Computed values

formula  space group  system  method  remark  result  observed
MgBi2TiO6  R3  -  DFT (LDA)  doubtful  mh* (harmonic average over directions) 2.137 m_e  -
tetragonal AlO₆ScY₂  P4/mmm, tetragonal  -  DFT-PBE  doubtful  mh* (harmonic average over directions) 0.722 m_e  -
monoclinic BIn₅P₆  Cm, monoclinic  -  PET-OMat-S (machine-learned potential)  -  ΔEf -0.14 eV atom⁻¹  -
hexagonal C₂SiTi₃  P6₃/mmc, hexagonal  +2.4% biaxial strain in the (0001) plane  DFT-PBEsol  -  out-of-plane strain normal to (0001) -1.371 %  -
trigonal AuCrTe₂  P3̄m1, trigonal  -  DFT-r2SCAN  not the ground state  density of states N(E) averaged over approximately EF ± 0.2 eV 0.342 states/eV per atom; mean magnitude of the group velocity on the Fermi surface 5.376 10⁵ m/s; spin polarisation near the Fermi level 35.05 %; largest on-site spin moment 3.501 Bohr magnetons  -
tetragonal Si₃Sn  P4̄m2, tetragonal  -  SevenNet-l3i5 (machine-learned potential)  -  elastic stiffness c44 37.17 GPa; isotropic Poisson ratio (VRH) 0.272; Vickers hardness predicted by an empirical model 5.012 GPa; vL (polycrystal) 5.489 km s⁻¹; S-wave velocity of the polycrystalline material 3.072 km s⁻¹; θD^el 353.1 K  -
hexagonal AlSb  P6₃/mmc, hexagonal  at 0.5 GPa  r²SCAN+SOC  doubtful: it includes the strain energy of another functional's geometry  ΔH relative to the wurtzite (B4) phase 249.0 meV per atom  -
monoclinic Ge₄SSe₂Te  Pm, monoclinic  -  rev-vdW-DF2  -  volume 24.1 Å^3/atom  -
CsKO  F-43m  +0.8% biaxial strain in the (111) plane  MACE-MPA-0 (machine-learned potential)  -  volume 27.2 Å^3/atom  -
monoclinic S₃Se₅Zr₄  Cm, monoclinic  -  r²SCAN+D3(BJ)  -  avg. NN distance at the Zr site (6 neighbors) 2.663 Å  -
hexagonal AgInNi₂  P6̄m2, hexagonal  -1.5% biaxial strain in the (0001) plane  DFT-PBEsol  -  a 4.928 Å; cell parameter along the c axis 8.866 Å; volumetric mass density 9.084 g/cm3; mean nearest-neighbour distance 2.539 Å; shortest In nearest-neighbour distance 2.600 Å; maximum distance from In to its first-shell neighbors 3.184 Å  -
hexagonal AlC₂GeSc₄  P6̄m2, hexagonal  +3% uniaxial strain along [0001]  DFT-PBE  -  mean ε_trans -0.421 %  -
orthorhombic HPbSbSn  Amm2, orthorhombic  on the lattice of PbSnSbF  SCAN  -  calculated band gap 0.00 eV  -
orthorhombic O₅TaV  Pmn2₁, orthorhombic  -0.8% biaxial strain in the (010) plane  WC  -  calculated band gap 1.61 eV  -
hexagonal GePb  P6₃mc, hexagonal  -  DFT-PBE  -  volume 33.1 Å^3/atom  -
GeSi3  Pmn21  -1.5% biaxial strain in the (001) plane  GFN1-xTB (tight binding)  without LO-TO splitting  highest phonon wavenumber at q = 0 (without LO–TO splitting) 453 cm^-1  Si0.75Ge0.25 (diamond-type random alloy, Fd-3m): highest zone-centre phonon 502 cm⁻¹ (film, 300 K, Raman scattering)
hexagonal LiNaSe₂  P6₃/mmc, hexagonal  -  HSE06@PBE  -  calculated band gap 1.19 eV  -
In3GaBi4  Cm  on the lattice of In3GaSb4  DFT-PBE  -  mean nearest-neighbour distance 2.789 Å; avg. NN distance at the Bi site (4 neighbors) 2.831 Å  -
trigonal HfS₄V  P3̄m1, trigonal  -2.4% biaxial strain in the (0001) plane  rev-vdW-DF2  doubtful  magnetic moment 0.16 Bohr magnetons per atom  -
cubic As₃In₄Sb  P4̄3m, cubic  -  MACE-MPA-0 (machine-learned potential)  without LO-TO splitting  highest phonon wavenumber at q = 0 (without LO–TO splitting) 198 cm^-1  -
orthorhombic HfO₄Zr  P2₁2₁2, orthorhombic  -  DFT-PBE  -  ΔEf -3.49 eV atom⁻¹  -
rhombohedral PbSe₂Te₂Zn₃  R3m, rhombohedral  -  DFT-PBE  -  ΔEf -0.34 eV atom⁻¹  -
rhombohedral GaInO₃  R32, rhombohedral  -  DFT-PBEsol  without LO-TO splitting  highest phonon wavenumber at q = 0 (without LO–TO splitting) 622 cm^-1  -
orthorhombic Br₂F₂Sn  Cmmm, orthorhombic  +2.4% biaxial strain in the (010) plane  rVV10  without LO-TO splitting  highest phonon wavenumber at q = 0 (without LO–TO splitting) 311 cm^-1  -